Computed values

According to LDA, Sn6S5Se (Amm2, #38) (-1% biaxial strain parallel to (001)) has a volume of 23 Å³ per atom.

At the MACE-MPA-0 (machine-learned potential) level, ordered Ni2Ge0.5Si0.5 (Pmmn, #59) shows a volume of 11 Å³ per atom.

At the SCAN level, ordered ZnSe0.5S0.5 (P-4m2, #115) (+2% biaxial strain parallel to (001)) shows a volume of 21 Å³ per atom.

At the PBE level, IrCoGeSi (P21, #4) (+1.5% axial strain in the [100] direction) shows a volume of 13 Å³ per atom.

According to LDA, Li2AgBi (P4/mmm, #123) (P4/mmm ordering, 67% unlike pairs) has a volume of 18 Å³ per atom. Experiment gives Li2AgBi (F-43m) a volume of 19.10 Å³/atom (diffraction).

At the PET-OMAD-S+D3(BJ) (machine-learned potential) level, MoSSe (P3m1) shows a volume of 17 Å³ per atom.

According to rev-vdW-DF2, CdGe3Cu2O6 (P4mm, #99) has a volume of 14 Å³ per atom.

According to PET-OMat-S (machine-learned potential), ordered LaGa0.5Al0.5O3 (P4/mmm, #123) has a volume of 12 Å³ per atom.

According to MACE-MPA-0 (machine-learned potential), CuAu-type LiBi (+1.6% axial strain in the [100] direction) has a volume of 24 Å³ per atom.

According to rev-vdW-DF2, PbZnTe2 (P3m1, #156) has a volume of 36 Å³ per atom.

According to PBEsol, AuCuNiSn (F-43m) has a volume of 15 Å³ per atom.

According to r2SCAN, ordered CoAl0.5Ga0.5 (Fm-3m, #225) has a volume of 11 Å³ per atom.

According to PBEsol, Hg4SnSe4Te (R3m, #160) has a volume of 24 Å³ per atom.

At the PET-MAD-S 1.6 (machine-learned potential) level, ordered GaSb0.5As0.5 (P3m1, #156) shows a volume of 26 Å³ per atom.

According to PBE+D3(BJ), K3TeF (Pm-3m, #221) (-1.2% biaxial strain parallel to (001)) has a volume of 28 Å³ per atom.

At the CHGNet 0.3.0 (machine-learned potential) level, ZrCr3N4 (Cmmm) (at 6 GPa) shows a volume of 9 Å³ per atom.